Computed values

1. Gd6Ni12Si4H in Im-3m: r2SCAN (remark: the magnetic order is undecided) maximum local magnetic moment 6.99 μ_B, saturation magnetisation μ_0M_s 1.48 T, magnitude of the spin polarization at the Fermi level 47 %, energy of the lowest non-ferromagnetic order relative to the ferromagnetic state 2.9 meV per magnetic atom
2. Mg4FeO5 in C2/m: r2SCAN+U maximum local magnetic moment 3.41 μ_B, saturation magnetisation μ_0M_s 0.00 T, energy of the lowest non-ferromagnetic order relative to the ferromagnetic state -3 meV per magnetic atom
3. VBe8Si7As12P4 in P1: r2SCAN (remark: the magnetic order is undecided) maximum local magnetic moment 1.03 μ_B, saturation magnetisation μ_0M_s 0.02 T
4. CaGdO2 in R-3m: r2SCAN maximum local magnetic moment 6.95 μ_B, saturation magnetisation μ_0M_s 0.00 T, magnitude of the spin polarization at the Fermi level 0.00 %, energy of the lowest non-ferromagnetic order relative to the ferromagnetic state -25 meV per magnetic atom
5. Sr3Fe2O4Cl2 in I4/mmm: r2SCAN maximum local magnetic moment 3.34 μ_B, saturation magnetisation μ_0M_s 0.00 T, energy of the lowest non-ferromagnetic order relative to the ferromagnetic state -184 meV per magnetic atom [expt.: ordered moment 2.82 μB (for Fe)]
6. Pd5Pt3 in R-3m: r2SCAN (remark: the magnetic order is undecided) maximum local magnetic moment 0.30 μ_B, saturation magnetisation μ_0M_s 0.20 T, magnitude of the spin polarization at the Fermi level 22 %, energy of the lowest non-ferromagnetic order relative to the ferromagnetic state 0.0 meV per magnetic atom
7. BaMoO3 in P4/mmm: r2SCAN+U maximum local magnetic moment 1.05 μ_B, saturation magnetisation μ_0M_s 0.00 T, magnitude of the spin polarization at the Fermi level 0.00 %, energy of the lowest non-ferromagnetic order relative to the ferromagnetic state -113.5 meV per magnetic atom
8. Sr3TcO6 in P2_1/c: r2SCAN (remark: the magnetic order is undecided) maximum local magnetic moment 0.55 μ_B, saturation magnetisation μ_0M_s 0.08 T, magnitude of the spin polarization at the Fermi level 100 %, energy of the lowest non-ferromagnetic order relative to the ferromagnetic state 2 meV per magnetic atom
9. NiAl2S4 in P-3m1: r2SCAN+U+rVV10 (remark: the magnetic order is undecided) maximum local magnetic moment 1.54 μ_B, saturation magnetisation μ_0M_s 0.17 T, energy of the lowest non-ferromagnetic order relative to the ferromagnetic state 0.0 meV per magnetic atom
10. Ag8Hg7CrSb8Se16 in P1: r2SCAN+rVV10 (remark: the magnetic order is undecided) maximum local magnetic moment 3.42 μ_B, saturation magnetisation μ_0M_s 0.04 T, energy of the lowest non-ferromagnetic order relative to the ferromagnetic state 1 meV per magnetic atom
11. PaCo3 in Pm-3m: r2SCAN maximum local magnetic moment 0.80 μ_B, saturation magnetisation μ_0M_s 0.32 T, magnitude of the spin polarization at the Fermi level 76 %
12. FeCoB2 in P21/m: r2SCAN maximum local magnetic moment 1.88 μ_B, saturation magnetisation μ_0M_s 0.00 T, magnitude of the spin polarization at the Fermi level 0.00 %, energy of the lowest non-ferromagnetic order relative to the ferromagnetic state -46 meV per magnetic atom
13. TiFe5 in F-43m: r2SCAN maximum local magnetic moment 3.17 μ_B, saturation magnetisation μ_0M_s 1.77 T, magnitude of the spin polarization at the Fermi level 44 %, energy of the lowest non-ferromagnetic order relative to the ferromagnetic state 242 meV per magnetic atom
14. Ga14AlTiO24 in P1: r2SCAN (remark: the magnetic order is undecided) maximum local magnetic moment 0.67 μ_B, saturation magnetisation μ_0M_s 0.03 T, energy of the lowest non-ferromagnetic order relative to the ferromagnetic state 0.0 meV per magnetic atom
15. La7In3 in Cmmm: r2SCAN+rVV10 (remark: the magnetic order is undecided) maximum local magnetic moment 0.05 μ_B, saturation magnetisation μ_0M_s 0.02 T, magnitude of the spin polarization at the Fermi level 5 %, energy of the lowest non-ferromagnetic order relative to the ferromagnetic state 1 meV per magnetic atom
16. EuNiN in Pnma: r2SCAN maximum local magnetic moment 6.52 μ_B, saturation magnetisation μ_0M_s 1.47 T, magnitude of the spin polarization at the Fermi level 99 %
17. CuMo2O7 in P2/c: HSE06 maximum local magnetic moment 0.79 μ_B, saturation magnetisation μ_0M_s 0.00 T, energy of the lowest non-ferromagnetic order relative to the ferromagnetic state -5 meV per magnetic atom
18. Fe8PdGa7Te8O48 in C2: r2SCAN (remark: the magnetic order is undecided) maximum local magnetic moment 3.99 μ_B, saturation magnetisation μ_0M_s 0.02 T, energy of the lowest non-ferromagnetic order relative to the ferromagnetic state -14 meV per magnetic atom
19. Al15Ge16VO48 in P312: r2SCAN (remark: the magnetic order is undecided) maximum local magnetic moment 1.49 μ_B, saturation magnetisation μ_0M_s 0.02 T, energy of the lowest non-ferromagnetic order relative to the ferromagnetic state 0.0 meV per magnetic atom
20. CoW3(PO4)6 in R3: r2SCAN+U (remark: the magnetic order is undecided) maximum local magnetic moment 2.65 μ_B, saturation magnetisation μ_0M_s 0.03 T, energy of the lowest non-ferromagnetic order relative to the ferromagnetic state -2 meV per magnetic atom
21. FeRh3Sb8 in P2/m: r2SCAN maximum local magnetic moment 2.08 μ_B, saturation magnetisation μ_0M_s 0.00 T, magnitude of the spin polarization at the Fermi level 0.00 %, energy of the lowest non-ferromagnetic order relative to the ferromagnetic state -6 meV per magnetic atom
22. Bi4Mn3ScO12 in C2: r2SCAN (remark: the magnetic order is undecided) maximum local magnetic moment 3.29 μ_B, saturation magnetisation μ_0M_s 0.55 T, energy of the lowest non-ferromagnetic order relative to the ferromagnetic state 0.0 meV per magnetic atom
23. Sc2Mg2C in R-3m: r2SCAN (remark: the magnetic order is undecided) maximum local magnetic moment 0.10 μ_B, saturation magnetisation μ_0M_s 0.07 T, magnitude of the spin polarization at the Fermi level 5 %
24. Ba3Ti4O9 in C2: r2SCAN+U maximum local magnetic moment 0.65 μ_B, saturation magnetisation μ_0M_s 0.00 T, energy of the lowest non-ferromagnetic order relative to the ferromagnetic state -2 meV per magnetic atom
25. Sc2V3O8 in C2/m: HSE06 maximum local magnetic moment 1.51 μ_B, saturation magnetisation μ_0M_s 0.00 T, energy of the lowest non-ferromagnetic order relative to the ferromagnetic state -17 meV per magnetic atom
26. Zr2V2FeCo in Amm2: r2SCAN maximum local magnetic moment 2.37 μ_B, saturation magnetisation μ_0M_s 0.00 T, magnitude of the spin polarization at the Fermi level 0.00 %
27. Nb2VO6 in P4_2/mnm: r2SCAN maximum local magnetic moment 1.89 μ_B, saturation magnetisation μ_0M_s 0.00 T, energy of the lowest non-ferromagnetic order relative to the ferromagnetic state -16 meV per magnetic atom
28. Ag16Hg7FeSn8Se32 in Cm: r2SCAN+rVV10 (remark: the magnetic order is undecided) maximum local magnetic moment 3.32 μ_B, saturation magnetisation μ_0M_s 0.03 T, energy of the lowest non-ferromagnetic order relative to the ferromagnetic state 0.0 meV per magnetic atom
29. cupric arsenate (Cu3(AsO4)2) in P-1: r2SCAN maximum local magnetic moment 0.69 μ_B, saturation magnetisation μ_0M_s 0.00 T, energy of the lowest non-ferromagnetic order relative to the ferromagnetic state -21 meV per magnetic atom
30. La3Cu28TiO48 in P1: r2SCAN+U maximum local magnetic moment 0.86 μ_B, saturation magnetisation μ_0M_s 0.02 T
31. K4IrO5 in C2: r2SCAN maximum local magnetic moment 0.34 μ_B, saturation magnetisation μ_0M_s 0.06 T
32. NaGdI4 in P2/c: r2SCAN maximum local magnetic moment 7.00 μ_B, saturation magnetisation μ_0M_s 0.00 T, energy of the lowest non-ferromagnetic order relative to the ferromagnetic state -1 meV per magnetic atom